DFT-r2SCAN run on Sn3PbSe2Te2 in I4/mmm, +1.5% biaxial strain in the (001) plane finished: calculated band gap = 0.00 eV
DFT-PBEsol run on Heusler MnCo2Si finished: near-Fermi-level density of states (DOS, window half-width ≈ 0.2 eV) = 0.300 states/eV per atom, mean carrier speed at the Fermi energy = 5.208 10⁵ m/s, spin polarization near E_F = 97.05 %, G_VRH = 120.6 GPa, isotropic Young's modulus in the Voigt–Reuss–Hill (VRH) scheme = 310.8 GPa, C11 = 350.7 GPa
DFT-r2SCAN run on Hf2ZrGeO8 in C222 finished: calculated band gap = 4.36 eV
MACE-MPA-0 (machine-learned potential) run on W3MnCo4P4 in Pm, +0.8% biaxial strain in the (010) plane finished: average volume per atom = 11.8 Å3/atom
PET-OMat-S (machine-learned potential) run on Na2TaNbO6 in P4/mmm, +2.4% uniaxial strain along [110] finished: elastic strain energy = 5.016 meV per atom, uniaxial stress σ (positive in tension) = 5.275 GPa
PET-OMAD-S (machine-learned potential) run on Mo6GaAs in Pm-3 finished: polycrystalline P-wave velocity = 6.301 km/s, speed of sound (shear waves, polycrystal) = 3.502 km/s, elastic-constant Debye temperature T_D = 473.1 K
DFT-PBEsol run on TiO2 in P3121, on the lattice of SnO2 (remark: without LO-TO splitting) finished: highest phonon wavenumber at q = 0 (without LO–TO splitting) = 936 1/cm; vs observed: unstrained TiO2 (rutile, P42/mnm): highest zone-centre phonon = 24.78 THz (B2g mode, Raman scattering)
GFN1-xTB (tight binding) run on CSi9 in I-4m2 finished: G_VRH = 52.25 GPa, isotropic Young's modulus in the Voigt–Reuss–Hill (VRH) scheme = 134.1 GPa, C11 = 185.6 GPa, C12 = 51.97 GPa, C13 = 76.27 GPa, C33 = 148.1 GPa
DFT-PBEsol run on ordered CoGe0.25Si0.75 in R3, -2% biaxial strain in the (10-10) plane finished: elastic strain energy = 11.95 meV per atom, direction-averaged in-plane stress σ_ip (positive for tension) = -8.999 GPa
MS2 run on RhPtAl2 in P4/mmm (remark: doubtful: it includes the strain energy of another functional's geometry) finished: heat of formation = -1.03 eV per atom
DFT-PBEsol run on ordered Cd0.5Hg0.5Te in P3m1 finished: K_0 = 42 GPa
HSE06@PBE run on Hf3SiO8 in C2/m, +2% biaxial strain in the (010) plane, other dimensions held finished: calculated min. direct gap = 4.429 eV
DFT-PBE run on CsCrF3 in C2/m finished: net magnetization = 0.80 μB per atom
DFT-PBE run on NbFeGe in Ima2 finished: a-axis length = 7.148 Å, lattice parameter b = 11.23 Å, c-axis length = 6.550 Å; vs observed: a = 7.196, b = 11.193, c = 6.493 Å (single crystal, single-crystal X-ray diffraction, on the paper's own axes)
LAK run on SrLa2TiO6 in R32 (remark: doubtful: it includes the strain energy of another functional's geometry) finished: heat of formation = -3.26 eV per atom
DFT-PBE run on TaV2MoCN3 in P3m1 finished: a-axis length = 2.849 Å, c-axis length = 11.09 Å, density = 9.219 g/cm³, ⟨d_NN⟩ = 2.119 Å
DFT-PBE run on PbHgSe2 in P3m1 finished: calculated min. direct gap = 0.618 eV
DFT-PBE run on GdPtHgMg in F-43m, at 1.5 GPa finished: near-Fermi-level density of states (DOS, window half-width ≈ 0.2 eV) = 0.610 states/eV per atom, spin polarization near E_F = -5.08 %, max. atomic spin moment m_s = 6.966 μB
GW (G0W0@PBE) run on tetragonal BiOCl, at 2 GPa finished: calculated band gap = 3.61 eV; vs observed: BiOCl (P4/nmm): band gap = 3.21 eV (undoped)
DFT-PBEsol run on WTiO4 in Cmmm finished: heat of formation = -2.50 eV per atom
DFT-PBEsol run on Cd3MgTe2Se2 in Pm finished: density = 5.211 g/cm³, ⟨d_NN⟩ = 2.658 Å, a-axis length = 7.255 Å, lattice parameter b = 4.440 Å, c-axis length = 7.664 Å, angle between the a and c axes of the conventional cell = 90.00 deg
DFT-r2SCAN run on Ag3Au3Sn2 in R-3m (remark: doubtful: it includes the strain energy of another functional's geometry) finished: heat of formation = 0.01 eV per atom
DFT-r2SCAN run on GeSb2Se2Te2 in Imm2, at 2 GPa finished: average volume per atom = 28.6 Å3/atom
WC run on Rb4SnO4 in P-1, +2% uniaxial strain along [100] (remark: doubtful) finished: reciprocal of the direction-averaged inverse hole effective mass = 2.646 mₑ